{"compound": "VNbC2", "space_group": "P-6m2", "method": "GGA-PBE", "density [g/cm³]": 6.738, "mean distance to the nearest neighbour [Å]": 2.137, "lattice constant a [Å]": 3.044, "lattice constant c [Å]": 10.31, "mean distance from the V site to its 6 nearest neighbours [Å]": 2.128}
{"compound": "Ti₇C₃N₄", "space_group": "I4mm", "system": "pressurized to 1.5 GPa", "method": "GGA-PBE", "density of states within about 0.4 eV of the Fermi level [states/eV per atom]": 0.312}
{"compound": "δ-tungsten mononitride", "system": "(0001) biaxial strain, ε∥ = +3%, ε⊥ = 0", "method": "GGA-PBEsol", "mean Fermi velocity [10⁵ m/s]": 6.822, "energy relative to the unstrained cell [meV/atom]": 46.04, "mean in-plane stress, positive in tension [GPa]": 22.92}
{"compound": "wurtzite aluminium antimonide", "system": "ε_biax = +0.8% in the (0001) plane", "method": "GGA-PBEsol", "remark": "doubtful", "static dielectric constant": 13.2, "experiment": "unstrained AlSb (F-43m): static permittivity 11 (300 K)"}
{"compound": "tetragonal tungsten silicide", "space_group": "I4/mmm", "system": "ε_biax = -2.25% in the (100) plane", "method": "GGA-PBE", "remark": "without LO-TO splitting", "highest zone-center phonon frequency [cm⁻¹]": 473, "experiment": "WSi2 (I4/mmm): highest zone-centre phonon 450 cm⁻¹ (film, Raman scattering)"}
{"compound": "ZrFe₂SrO₆", "space_group": "P4/mmm", "method": "MACE-MPA-0 (machine-learned potential)", "lowest optical phonon at the zone centre (negative if imaginary) [cm⁻¹]": -217.8}
{"compound": "ZnMn₂Ni", "space_group": "P4/mmm", "method": "AM05", "volume [Å³ per atom]": 12.3}
{"compound": "B2 MgAu", "space_group": "Pm-3m", "method": "GGA-PBEsol", "density of states within about 0.2 eV of the Fermi level [states/eV per atom]": 0.281, "mean Fermi velocity [10⁵ m/s]": 13.45}
{"compound": "strontium titanium oxide (SrTiO₃)", "space_group": "P4mm", "method": "rigid-ion Morse (force field)", "remark": "doubtful; without LO-TO splitting", "highest zone-center phonon frequency [cm⁻¹]": 689, "experiment": "SrTiO3 (cubic perovskite, Pm-3m): highest zone-centre phonon 546 cm⁻¹ (earlier experimental reports)"}
{"compound": "Nb₄TaCrN₆", "space_group": "P3m1", "method": "GGA-PBEsol", "density of states within about 0.4 eV of the Fermi level [states/eV per atom]": 0.294, "spin polarisation near the Fermi level [%]": 27.89, "largest spin moment on one atom [μB]": 0.541}
{"compound": "AuPd₆Cd", "space_group": "P4/mmm", "method": "SevenNet-0 (machine-learned potential)", "elastic constant C44 [GPa]": 45.51}
{"compound": "AlIn₂ScO₆", "space_group": "R3", "method": "vdW-DF-C09", "volume [Å³ per atom]": 11.5}
{"compound": "BNbO4", "space_group": "I41/amd", "method": "SevenNet-0 (machine-learned potential)", "volume [Å³ per atom]": 9.2, "experiment": "volume 8.81 Å³/atom (diffraction)"}
{"compound": "SnSi₅Ge₆", "space_group": "Cm", "system": "uniaxially strained by +1% along [010]", "method": "MACE-MPA-0 (machine-learned potential)", "volume [Å³ per atom]": 22.9}
{"compound": "ordered Sn₀.₅Ge₀.₅S", "system": "ultrathin sheet, in-plane uniaxial ε = +0.75%, ⊥ shortest lattice translation", "method": "HSE06@PBE", "theoretical band gap [eV]": 1.45}
{"compound": "HgPt₃", "space_group": "Pm-3m", "method": "SCAN", "density of states within about 0.2 eV of the Fermi level [states/eV per atom]": 0.971, "mean Fermi velocity [10⁵ m/s]": 3.989}
{"compound": "Pt₃AlAgO₈", "space_group": "R3m", "system": "ε_biax = +1% in the (0001) plane", "method": "GGA-PBEsol", "volume [Å³ per atom]": 11.8}
{"compound": "Al₂RuLa₃O₉", "space_group": "P4/mmm", "method": "GGA-PBEsol", "density [g/cm³]": 7.077, "mean distance to the nearest neighbour [Å]": 2.051, "lattice constant a [Å]": 3.831, "lattice constant c [Å]": 11.44, "mean distance from the Ru site to its 6 nearest neighbours [Å]": 1.947}
{"compound": "delta-titanium dihydride", "system": "(110) biaxial strain, ε∥ = -2.25%, ε⊥ = 0", "method": "PET-OMat-S (machine-learned potential)", "lowest optical phonon at the zone centre (negative if imaginary) [cm⁻¹]": 1134}
{"compound": "Zn₄CuO₅", "space_group": "I-4m2", "method": "AM05", "net magnetic moment [μB per atom]": 0.00}
{"compound": "MnNi", "space_group": "P4/mmm", "method": "BLYP", "remark": "doubtful: it includes the strain energy of another functional's geometry", "formation energy [eV per atom]": -0.09}
{"compound": "In₆P₃AsSb₂", "space_group": "Pm", "method": "SevenNet-0 (machine-learned potential)", "bulk modulus [GPa]": 42}
{"compound": "Ta₂Zn₂O₇", "space_group": "C2/m", "method": "GGA-PBE", "density [g/cm³]": 6.543, "mean distance to the nearest neighbour [Å]": 1.894, "lattice constant b [Å]": 8.653, "lattice constant c [Å]": 5.393, "β of the conventional cell [°]": 104.3, "mean distance from the Ta site to its 4 nearest neighbours [Å]": 1.890}
{"compound": "spinel Sn₂SiN₄", "method": "MACE-MPA-0 (machine-learned potential)", "lowest optical phonon at the zone centre (negative if imaginary) [cm⁻¹]": 90.01}
{"compound": "MoWS₃Se", "space_group": "Cm", "system": "ε_biax = -2% in the (100) plane", "method": "PBE+D3(BJ)", "lattice constant a [Å]": 25.28, "lattice constant b [Å]": 3.119, "lattice constant c [Å]": 5.402, "density [g/cm³]": 7.264, "mean distance to the nearest neighbour [Å]": 2.411, "shortest distance from W to its first shell of neighbours [Å]": 2.384}
{"compound": "Sn₃ZnO₄", "space_group": "I4mm", "system": "uniaxially strained by +1% along [001]", "method": "PBE+D3(BJ)", "lowest optical phonon at the zone centre (negative if imaginary) [cm⁻¹]": 80.11, "mean electronic relative permittivity": 7.340, "long-wavelength refractive index (mean over directions)": 2.709}
{"compound": "BiAlPb₂O₆", "space_group": "Fm-3m", "system": "pressurized to 8 GPa", "method": "GLLB-SC", "remark": "doubtful: the differences between the cells may be largely numerical noise or rounding", "hole mass (harmonic mean over directions) [m_e]": 0.679}
{"compound": "CuNi", "space_group": "P4/nmm", "method": "GGA-PBEsol", "volume [Å³ per atom]": 10.8}
{"compound": "Ag2Cl3", "space_group": "R-3c", "system": "on the lattice of Ag2Br3", "method": "PBE+SOC", "theoretical band gap [eV]": 0.00}
{"compound": "MnSO4", "space_group": "Cmcm", "system": "+1.5% biaxial strain in the (100) plane", "method": "DFT-LDA", "net magnetic moment [μB per atom]": 0.83}
{"compound": "LuY₃O₆", "space_group": "R3", "system": "ε_biax = +3.6% in the (0001) plane", "method": "MACE-MPA-0 (machine-learned potential)", "volume [Å³ per atom]": 15.2}
{"compound": "Al₂TaTi", "space_group": "P3m1", "system": "ε_biax = -1.2% in the (0001) plane", "method": "SevenNet-l3i5 (machine-learned potential)", "energy relative to the unstrained cell [meV/atom]": 1.640, "mean in-plane stress, positive in tension [GPa]": -1.307}